| Crystal | Space group | Case | Theory | Formation energy from the elements [eV atom⁻¹] | experiment |
|---|---|---|---|---|---|
| ErAlF6 | Fm-3m | - | r²SCAN+rVV10 | -4.18 | - |
| Nd3SbO7 | Cmcm | - | DFT (r2SCAN) | -3.10 | - |
| Cu$_2$CdGeSe$_3$S | Cm, monoclinic | - | DFT (r2SCAN) | -0.44 | - |
| CaIrCu | Imma, orthorhombic | - | DFT (r2SCAN) | -0.37 | - |
| Dy$_3$Rh$_2$In$_3$ | P$\bar{6}$2m, hexagonal | - | DFT (r2SCAN) | -0.79 | - |
| Ta$_2$Nb$_3$O$_{12}$ | Pbcn, orthorhombic | - | DFT (r2SCAN) | -2.86 | - |
| fluorite-type PtAl$_2$ | Fm$\bar{3}$m, cubic | - | DFT (r2SCAN) | -0.97 | formation enthalpy -0.8706 eV/atom (quoted from the de Boer and Pretorius compilations) |
| Pd$_3$PtAl$_3$Si | R3, rhombohedral | - | DFT (r2SCAN) | -0.87 | - |
| Sr$_8$Y$_3$Cu$_8$GaNb$_4$O$_{32}$ | Imm2, orthorhombic | - | r²SCAN+U | -2.61 | - |
| LaBiO$_2$I$_2$ | P4mm, tetragonal | - | optB86b-vdW | -1.97 | - |
| La6BiSe3 | P21/m | - | DFT (r2SCAN) | -1.52 | - |
| TiTa$_2$Mo | F$\bar{4}$3m, cubic | - | DFT (r2SCAN) | 0.01 | - |
| CdAl$_4$As$_4$Se | R3m, rhombohedral | - | DFT (r2SCAN) | -0.64 | - |
| EuO | Fm-3m | - | DFT (r2SCAN) | -3.03 | formation enthalpy -607.92 kJ/mol (298 K) |
| Ba$_3$P$_2$O$_6$ | R$\bar{3}$m, rhombohedral | no spin | DFT (r2SCAN) | -2.40 | - |
| K$_2$AuBi | Cmcm, orthorhombic | - | r²SCAN+rVV10 | -0.50 | - |
| Ba$_3$Sr$_4$O$_7$ | R$\bar{3}$m, rhombohedral | - | DFT (r2SCAN) | -2.86 | - |
| Ba2ZnTeO6 | Fm-3m | - | DFT (r2SCAN) | -2.21 | - |
| Hf$_3$Au$_4$ | I4/mmm, tetragonal | - | DFT (r2SCAN) | -0.60 | - |
| Pd$_6$Pt$_3$Cu | P2$_1$/m, monoclinic | - | DFT (r2SCAN) | -0.04 | - |
| Ca$_2$(CN$_2$)F$_2$ | P$\bar{3}$m1, trigonal | - | hybrid DFT (HSE06) | -2.25 | - |
| ZnAlPS | R3m, rhombohedral | - | DFT (r2SCAN) | -0.85 | - |
| Ba5Pa3Te12 | P-62m | - | DFT (r2SCAN) | -1.59 | - |
| Fe$_5$Ni | Cmmm, orthorhombic | - | DFT (r2SCAN) | -0.04 | - |
| cubic ZrO$_2$ | Fm$\bar{3}$m, cubic | - | hybrid DFT (HSE06) | -3.54 | ZrO2 (phase not stated): formation enthalpy -260 kcal/mol |
| Tb$_6$HgSe$_4$ | C2/m, monoclinic | - | r²SCAN+rVV10 | -1.58 | - |
| Mg$_3$Si$_2$ | P4/mbm, tetragonal | - | revTPSS | -0.11 | - |
| Fe2CoB2 | Cmmm | - | DFT (r2SCAN) | -0.18 | - |
| Li$_2$Nb$_4$O$_{11}$ | C2/c, monoclinic | - | r²SCANh | -2.81 | - |
| LiZr$_3$In$_4$ | P4/mmm, tetragonal | - | r²SCAN+rVV10 | -0.43 | - |
| ScBe$_5$ | P6/mmm, hexagonal | - | DFT (r2SCAN) | -0.21 | - |
| Sr$_{23}$CaNi$_{24}$O$_{72}$ | Cm, monoclinic | - | r²SCAN+U | -1.87 | - |